Q: What does HSE06@PBE give for indium monotelluride (InTe) (R3m) (+2.4% equibiaxial strain in (0001), other strain components zero) (remark: doubtful: the gap is so narrow that the bands may be crossed or inverted)?
A: The calculated band gap Eg is 0.06 eV.
When unstrained InTe (tetragonal TlSe-type, I4/mcm) is measured, the band gap is 0.4 eV (77 K, scanning tunnelling spectroscopy).

Q: What does PBE0@PBE give for CuAu-ordered GaAs0.5P0.5?
A: The calculated band gap Eg is 2.26 eV.
As measured, GaAs0.5P0.5 (alloy, F-43m) has a band gap of 2.05 eV.

Task: estimate the r2SCAN+rVV10 result for Ge2SbScTe5 (P3m1) (+1% strain along [11-20], no Poisson relaxation).
Answer: calculated band gap Eg 0.36 eV

Q: What does GGA-PBEsol give for CuMgO2 (P-6m2) ((0001) in-plane biaxial strain of +2%)?
A: The calculated band gap Eg is 0.00 eV.

Q: What does GGA-PBE give for Au3BiIn (P2/m)?
A: The calculated band gap Eg is 0.00 eV.

Task: estimate the PW91 result for Al (Im-3m).
Answer: calculated band gap Eg 0.00 eV
As measured, Al (phase not stated) has a band gap of 0 eV (a metal, no gap).

Task: estimate the HSE result for ScGa2AlO6 (R3).
Answer: calculated band gap Eg 5.95 eV

Task: estimate the DFT-LDA result for Bi2MgPb (P4/mmm) ((001) in-plane biaxial strain of +2.4%).
Answer: calculated band gap Eg 0.00 eV

Task: estimate the LDA (VWN) result for AgBrClIn (Amm2) (-1.5% [100] uniaxial strain).
Answer: calculated band gap Eg 0.88 eV

Q: What does AM05 give for rhombohedral BiAlO3 (R3c) (+5.4% shear strain between [0001] and [1-100])?
A: The calculated band gap Eg is 2.77 eV.

Task: estimate the HSE06@PBE result for Zn2SSe (P3m1) (+1.5% biaxial strain in the (0001) plane).
Answer: calculated band gap Eg 2.54 eV

Q: What does r2SCAN+rVV10 give for CuSe (P4/nmm) (+1.6% uniaxial strain along [110])?
A: The calculated band gap Eg is 0.00 eV.

Q: What does DFT-LDA give for BPt3Y (Pm-3m) (in the unit cell of YRh3B)?
A: The calculated band gap Eg is 0.00 eV.

Task: estimate the GGA-PBEsol result for carbon dioxide (CO2) (P6222) (at p = 9 GPa).
Answer: calculated band gap Eg 6.53 eV

Task: estimate the rev-vdW-DF2 result for SnO (Pmn21) (+3.6% shear strain between [001] and [100]).
Answer: calculated band gap Eg 1.53 eV
In the lab, unstrained SnO (P4/nmm) shows a band gap of 0.7 eV.

Q: What does GW (G₀W₀@PBEsol) give for fluorite titanium dioxide (Fm-3m)?
A: The calculated band gap Eg is 2.40 eV.
In the lab, TiO2 (anatase, I41/amd) shows a band gap of 3.2 eV (bulk).

Q: What does GW (G₀W₀@PBE) give for BeCdSSe (P3m1)?
A: The calculated band gap Eg is 1.95 eV.

Q: What does rev-vdW-DF2 give for BiO6Sn2Ta (Pmm2)?
A: The calculated band gap Eg is 1.59 eV.

Task: estimate the DFT-LDA result for GeO3Ti (R-3) ((0001) in-plane biaxial strain of -2%).
Answer: calculated band gap Eg 1.05 eV

Q: What does DFT-LDA give for NbS2Se2W (P3m1)?
A: The calculated band gap Eg is 0.00 eV.

Q: What does r²SCAN give for Hf4CN3 (Pm-3m) (+1% biaxial strain in the (001) plane, other dimensions held)?
A: The calculated band gap Eg is 0.00 eV.

Task: estimate the GGA-PBEsol result for Mg2MnZnO4 (P4mm) (remark: not the ground state).
Answer: calculated band gap Eg 0.00 eV

Q: What does r²SCAN give for RuW3 (P2/m)?
A: The calculated band gap Eg is 0.00 eV.

Q: What does r²SCAN give for CuGe3Te4 (Cmmm) (at p = 2 GPa)?
A: The calculated band gap Eg is 0.00 eV.